Simulation summary

Ge2SnC3 [P3m1] / PBEsol0 / theoretical smallest direct gap 2.341 eV
ordered In0.25Ga0.75Te0.375Se0.625 [#156], shear strain of +3.6% between the [1-100] and [0001] directions / HSE06@PBE / theoretical smallest direct gap 1.049 eV
ordered AlAs0.5Sb0.5 [#160], shear strain of +1.2% between the [0001] and [1-100] directions / SCAN / theoretical smallest direct gap 0.807 eV
LaScO3 [#25] / DFT (PBE) / theoretical smallest direct gap 1.792 eV [experimental value: LaScO3 (Pnma): band gap = 6.0 eV (onset of optical conductivity)]
LaLuAl2O6 [#121] / PBE+D3(BJ) / theoretical smallest direct gap 3.867 eV
full-Heusler NbFe2Al [#225], under biaxial strain of +1.5% in the (001) plane, other dimensions fixed / DFT (PBEsol) / theoretical smallest direct gap 0.236 eV
ordered Ga0.5Al0.5Sb [#156] / DFT (PBEsol) / theoretical smallest direct gap 0.145 eV
InAlPSb [Pmm2], +2.25% uniaxial strain along [100] / GW (G0W0@PBE) / theoretical smallest direct gap 0.823 eV